Computed values

HfNbC2 (P4/mmm, #123), (001) in-plane biaxial strain of +3% by PBE (remark: without LO-TO splitting) => ω_max(Γ) 632 1/cm
In6GaAlAs8 (Pm, #6) by PET-OMAD-S (machine-learned potential) (remark: without LO-TO splitting) => ω_max(Γ) 327 1/cm
zinc-blende InAs by SevenNet-l3i5 (machine-learned potential) (remark: without LO-TO splitting) => ω_max(Γ) 197 1/cm; vs experimental value: highest zone-centre phonon = 214.8 cm⁻¹
Pb4HgSeTe4 (R3m, #160) by GFN1-xTB (tight binding) (remark: without LO-TO splitting) => ω_max(Γ) 180 1/cm